First-principles data

With PBEsol, we obtain for V4Mo3Co in P4/mmm a R(589 nm) of 63.13 % and a refractive index at 193 nm of 0.710.
With LDA, we obtain for CuCNTe in P6_3mc a bulk modulus B of 47 GPa.
Calculations on SnPb2TeO4Br2 in Amm2 (+1.2% equibiaxial strain in (100)) with HSE06 yield a conduction-band effective mass of 0.33 m_e.
With PBEsol, we obtain for ordered In0.8Ga0.2As in I-4 (lattice parameters set to In4GaP5 values) an isotropic shear modulus μ (Hill approximation) of 28.55 GPa, a VRH Young's modulus of 77.72 GPa, an elastic constant C11 of 124.4 GPa, an elastic constant C12 of 73.57 GPa and an elastic constant C13 of 81.83 GPa.
With TASK, we obtain for Zn2LaSi2 in P4/mmm (lattice parameters set to Mg2LaSi2 values) a density of states within about 0.2 eV of the Fermi energy of 0.261 states/eV per atom.
Calculations on Rb3NaAu2As2 in Pm with HSE06 yield a formation enthalpy of -0.50 eV atom⁻¹.
When N2 (Pa-3) is measured, the optical gap is 8.5 eV (film, 6 K, VUV absorption). With B3PW91, we obtain for N in P-1 a computed band-gap energy of 9.26 eV.
Calculations on WFe3Ni4 in I4/mmm with MACE-MPA-0 (machine-learned potential) yield an elastic constant C44 of 139.5 GPa, a VRH Poisson's ratio of 0.279, an isotropic aggregate VP of 5.890 km/s, a polycrystalline transverse sound velocity of 3.260 km/s and a Debye temperature derived from elastic moduli of 476.8 K.
Calculations on PtPdCuGa in P4mm with vdW-DF2 yield a density of states within about 0.2 eV of the Fermi energy of 0.328 states/eV per atom and an average band velocity magnitude at EF of 7.252 10⁵ m/s.
With r2SCAN+SOC, we obtain for Mn8Sn in I4/mmm (+2% uniaxial deformation along [001]) a density of states within about 0.2 eV of the Fermi energy of 1.030 states/eV per atom.
Calculations on LiBa2AgAs2 in P-6m2 with PBEsol0 yield a V/N of 26.5 Å^3/atom.
With r2SCAN+D3(BJ), we obtain for BaAt2 in P-3m1 (remark: doubtful) a conduction-band effective mass of 0.26 m_e.